Q: What does MACE-MPA-0 (machine-learned potential) give for rhombohedral Mn2Te3 (R-3c)?
A: The mean atomic volume is 25.8 Å³ per atom.

Task: estimate the MACE-MPA-0 (machine-learned potential) result for tetragonal Ti2CeSi2Sb (P4mm).
Answer: elastic stiffness constant C11 104.5 GPa, elastic stiffness constant C12 67.59 GPa, elastic stiffness constant C13 34.15 GPa, elastic stiffness constant C33 79.22 GPa and elastic stiffness constant C44 -22.32 GPa

Q: What does DFT-PBE give for Cr2PGe (P-6m2)?
A: The volumetric mass density is 6.627 g/cm3, the mean NN distance is 2.347 angstrom, the unit-cell edge length a is 3.028 angstrom, the cell length c is 6.552 angstrom and the mean bond length between the Ge site and its 6 nearest neighbours is 2.501 angstrom.

Task: estimate the SCAN result for orthorhombic ordered Sn0.5Ge0.25Si0.25O2 (Cmm2).
Answer: electron band mass 0.23 m0

Task: estimate the GW (G₀W₀@PBE) result for W4S3Se5 (Pm) (+3.6% shear strain between [010] and [001]).
Answer: calculated E_g (direct) 1.503 eV

Task: estimate the DFT-PBE result for TaRu2Al (P4/mmm) (+3.6% shear strain between [100] and [001]) (remark: without LO-TO splitting).
Answer: top zone-centre optical mode 355 1/cm

Task: estimate the DFT-PBE result for cubic perovskite NbNaO3 (remark: doubtful: it includes the strain energy of another functional's geometry).
Answer: formation energy -2.46 eV per atom
Measurements on NbNaO3 (Pbcm) find a formation enthalpy of -1315.9 kJ/mol (298 K).

Task: estimate the DFT-PBEsol result for orthorhombic ordered Ta0.5Nb0.5P (Imm2) (+3% equibiaxial strain in (001)).
Answer: lowest optical-branch frequency at the BZ center (negative for an imaginary mode) 142.5 1/cm

Task: estimate the DFT-PBE result for rhombohedral CrNaO2 (R-3m).
Answer: volumetric mass density 3.524 g/cm3, mean NN distance 2.051 angstrom, unit-cell edge length a 3.048 angstrom, cell length c 18.80 angstrom and mean bond length between the Na site and its 2 nearest neighbours 2.139 angstrom

Q: What does DFT-PBEsol give for LiCaAlF6 (P-31c) (-1.5% biaxial strain in the (0001) plane)?
A: The calculated electronic band gap is 7.86 eV.
Measurements on unstrained LiCaAlF6 (P-31c) find a band gap of 12.65 eV (single crystal, synchrotron VUV reflection and luminescence excitation spectra).

Task: estimate the DFT-PBE result for monoclinic NiPt7Ge4Si4 (Pm) (+1% equibiaxial strain in (001)).
Answer: DOS within ~0.4 eV of E_F 0.287 states/eV per atom, E_strained − E_unstrained 1.998 meV/atom and ⟨σ_∥⟩ (tension positive) 2.083 GPa

Q: What does DFT-PBE give for LiAg2Sb (Fm-3m)?
A: The DOS within ~0.2 eV of E_F is 0.122 states/eV per atom.

Q: What does DFT-r2SCAN give for spinel FeCr2S4 (Fd-3m) (remark: not the ground state)?
A: The total magnetic moment per atom is 1.43 Bohr magnetons per atom.
When it is measured, the net moment is 0.269 μB/atom (at 4.2 K, by magnetometry, on a single crystal).

Task: estimate the DFT-PBE result for tetragonal NbScO4 (P-4m2) (external pressure of 5 GPa).
Answer: mean atomic volume 10.5 Å³ per atom

Q: What does DFT (LDA) give for trigonal Zn2CdO3 (P3m1) (remark: doubtful: it includes the strain energy of another functional's geometry)?
A: The formation energy is -1.43 eV per atom.

Q: What does WC give for rhombohedral Ga2InScO6 (R3) (-1% equibiaxial strain in (0001))?
A: The calculated E_g (direct) is 3.261 eV.